[r²SCAN, at 300 K with vibrations] SrPt3Al2 intermetallic (space group P6/mmm, No. 191): r2SCAN volume at 300 K including vibrational effects = 18.43 Å^3/atom [measured: volume 18.02 Å³/atom (293 K, diffraction)]
[r²SCAN+rVV10, at 300 K with vibrations] RbOH (space group Cmc2_1, No. 36): r2SCAN volume at 300 K including vibrational effects = 15.96 Å^3/atom